compound, symmetry, system, measured, functional, remark, result
calcium selenate (CaSeO₄), P6₂22, "neutral interstitial O, 36-atom cell", -, HSE06@PBE, -, calculated widest gap near the Fermi level 4.354 eV; calculated gap between filled and empty levels 4.354 eV
B₆P₅As, Cm, "Si at the P position (site 4 of 5), 1 in 15", -, GFN1-xTB (tight binding), -, calculated widest gap near the Fermi level 1.797 eV; calculated gap between filled and empty levels 0.000 eV
ordered InSe₀.₇₅S₀.₂₅, P3m1, -, -, HSE06@PBE, -, calculated widest gap near the Fermi level 1.167 eV; calculated gap between filled and empty levels 1.167 eV
ScGa₂AlO₆, R3, "neutral vacancy on the Ga sublattice (site 2 of 2), 40-atom cell", -, DFT-PBEsol, -, calculated widest gap near the Fermi level 3.782 eV; calculated gap between filled and empty levels 0.000 eV
ordered Ge₀.₃₇₅Si₀.₆₂₅, R3m, "neutral Si antisite on the Ge site (site 1 of 3), 32-atom cell", -, PBE0, -, calculated widest gap near the Fermi level 1.811 eV; calculated gap between filled and empty levels 1.811 eV
WSeTe, -, sheet, -, HSE06@PBE, -, calculated widest gap near the Fermi level 1.849 eV; calculated gap between filled and empty levels 1.849 eV
selenium (Se), P3₁21, "neutral O interstitial, 27-atom cell", "undoped Se (hexagonal, P3121): band gap = 1.77 eV", DFT (LDA), -, calculated widest gap near the Fermi level 0.270 eV; calculated gap between filled and empty levels 0.270 eV
Na3OCl, Pm-3m, "Se substituting for Cl, 1 in 8", -, DFT-HSE06, -, calculated widest gap near the Fermi level 3.019 eV; calculated gap between filled and empty levels 0.440 eV; net spin moment of the cell 1 μB; largest spin moment on one atom 0.245 μB
TiGe₃O₈, C2/m, -, -, DFT-HSE06, -, calculated widest gap near the Fermi level 3.506 eV; calculated gap between filled and empty levels 3.506 eV
ordered Sn₀.₁₂₅Si₀.₈₇₅C, Cm, "neutral vacancy on the C sublattice (site 1 of 8), 32-atom cell", -, HSE06@PBE, "doubtful: the cell, or its vacuum, may be too small for this result", calculated widest gap near the Fermi level 2.006 eV; calculated gap between filled and empty levels 2.006 eV
β-gallium(II) sulfide, -, "neutral Li interstitial, 32-atom cell", undoped GaS (P63/mmc): band gap = 2.53 eV, DFT (LDA), -, calculated widest gap near the Fermi level 1.234 eV; calculated gap between filled and empty levels 0.000 eV
silver iodide (AgI), I-4m2, under +3% of biaxial strain in the (001) plane, unstrained AgI (phase not stated): band gap = 2.8 eV (direct), optB86b-vdW, -, calculated widest gap near the Fermi level 1.169 eV; calculated gap between filled and empty levels 1.169 eV
CaAgPO₄, Cmcm, "Mg at the Ag position, 1 in 4", -, BLYP, -, calculated widest gap near the Fermi level 1.898 eV; calculated gap between filled and empty levels 0.000 eV
alpha-cesium antimony chloride, P321, "Se at the Cl position (5-fold site), 1 in 18", "undoped Cs3Sb2Cl9 (P321): optical gap = 2.96 eV (powder, diffuse reflectance)", PBEsol+D3, -, calculated widest gap near the Fermi level 1.575 eV; calculated gap between filled and empty levels 0.000 eV
Si2N2O, Cmc21, "Sb substituting for Si, 1 in 12", -, PBE0@PBE, -, calculated widest gap near the Fermi level 2.337 eV; calculated gap between filled and empty levels 2.320 eV; net spin moment of the cell 1 μB; largest spin moment on one atom 0.199 μB
LaCu2InO4, P-1, "Sn substituting for In, 1 in 4", -, AM05, -, calculated widest gap near the Fermi level 1.006 eV; calculated gap between filled and empty levels 0.000 eV
Ga₆P₅As, Cm, "neutral vacancy on the Ga sublattice (site 3 of 6), 36-atom cell", -, HSE03, "doubtful: the step to a band edge, which was taken from another method's bands, may not hold here", calculated widest gap near the Fermi level 0.365 eV; calculated gap between filled and empty levels 0.000 eV
stannite copper cadmium tin selenide, I-42m, "neutral vacancy on the Sn sublattice, 32-atom cell", undoped Cu2CdSnSe4 (I-42m): band gap = 0.96 eV, B3LYP, -, calculated widest gap near the Fermi level 0.250 eV; calculated gap between filled and empty levels 0.000 eV
ordered Sc₀.₇₅In₀.₂₅N, P4/mmm, "neutral vacancy on the Sc sublattice (site 2 of 2), 32-atom cell", -, DFT-PBEsol, -, calculated widest gap near the Fermi level 0.767 eV; calculated gap between filled and empty levels 0.000 eV
AlBP₂, P-4m2, -, -, DFT-PBE, -, calculated widest gap near the Fermi level 0.641 eV; calculated gap between filled and empty levels 0.641 eV
ordered Ge₀.₅Si₂.₅N₄, Pm, "neutral vacancy on the N sublattice (site 2 of 8), 28-atom cell", -, DFT-r2SCAN, -, calculated widest gap near the Fermi level 1.535 eV; calculated gap between filled and empty levels 0.696 eV
cubic perovskite potassium manganese fluoride, -, -, -, DFT-PBE, -, calculated widest gap near the Fermi level 2.660 eV; calculated gap between filled and empty levels 2.660 eV
La₅YO₉, Cm, -, -, DFT-HSE06, -, calculated widest gap near the Fermi level 5.403 eV; calculated gap between filled and empty levels 5.403 eV
W5S4Se2Te4, Cm, -, -, DFT-HSE06, -, calculated widest gap near the Fermi level 1.380 eV; calculated gap between filled and empty levels 1.380 eV